First-principles data

compound	space group	functional	cell volume per atom [Å^3/atom]	measured
YTiGe	I4/mmm, no. 139	r2SCAN meta-GGA	21.2	volume 20.85 Å³/atom (diffraction)